## carbon (C) (Fd-3m, no. 227)
revPBE+D3 results
lattice constant a: 3.554 Å
measured: a = 3.57 Å (diamond, natural diamond)

## alpha-bismuth triborate
BEEF-vdW results
bulk modulus: 52 GPa
measured: bulk modulus = 38 GPa (high-pressure powder XRD)

## Na2IrO3 (C2/m)
revPBE+D3 results
volume: 11.3 Å³ per atom

## Na2CdGe2S6 (Cc, no. 9)
vdW-DF-cx results
volume: 24.0 Å³ per atom
measured: volume = 23.93 Å³/atom (293 K, diffraction)

## lanthanum copper oxytelluride (LaCuOTe) (P4/nmm, no. 129)
LAK results
lattice constant a: 4.228 Å
lattice constant c: 9.638 Å
measured: a = 4.181, c = 9.342 Å (Rietveld refinement of powder diffraction)

## WCl4 (C2/m)
rev-vdW-DF2 results
lattice constant a: 11.734 Å
lattice constant b: 6.452 Å
lattice constant c: 8.148 Å
cell angle β: 131.42 degrees
measured: a = 11.782, b = 6.475, c = 8.062 Å (single crystal, single-crystal X-ray diffraction, on the paper's own axes)

## tetragonal TlS (I4/mcm)
optB88-vdW results
lattice constant a: 7.852 Å
lattice constant c: 6.956 Å
measured: a = 7.79, c = 6.8 Å (TlSe type (B37), tetragonal, X-ray diffraction)

## cubic mercuric fluoride
MS2 results
volume: 14.2 Å³ per atom
measured: volume = 14.17 Å³/atom (diffraction)

## Ga4SnSe7 (Pc, no. 7)
HSE results
calculated band gap: 2.50 eV
measured: band gap = 2.55 eV

## tetragonal CsPb2Br5 (I4/mcm, no. 140)
r2SCANh results
elastic constant C33: 15.2 GPa
elastic constant C44: 8.6 GPa
elastic constant C66: 15.6 GPa

## CaF2 (Fm-3m)
RPBE results
static permittivity: 10.2
measured: static permittivity = 6.505 (fluorite, 81 K, TE011 dielectric resonator)

## KI (Fm-3m)
revPBE+D3 results
lattice constant a: 7.038 Å
measured: a = 7.066 Å (starting material, X-ray diffraction)

## rock-salt lead telluride (Fm-3m, no. 225)
HSE06+D3 results
static permittivity: 180.0
measured: static permittivity = 400 (approximate)

## C15 ZrZn2 (Fd-3m)
vdW-DF3-opt2 results
spin moment of Zr: 0.48 μB

## phenacite-type lithium tungstate
revPBE+D3 results
volume: 13.6 Å³ per atom
measured: volume = 13.61 Å³/atom (diffraction)

## AlB2-type CrB2 (P6/mmm)
BEEF-vdW results
longitudinal speed of sound: 9.77 km/s
transverse speed of sound: 6.03 km/s
Debye temperature: 995 K
measured: Debye temperature = 570 K (calorimetric, low temperature, acoustic modes only convention, low-temperature heat capacity)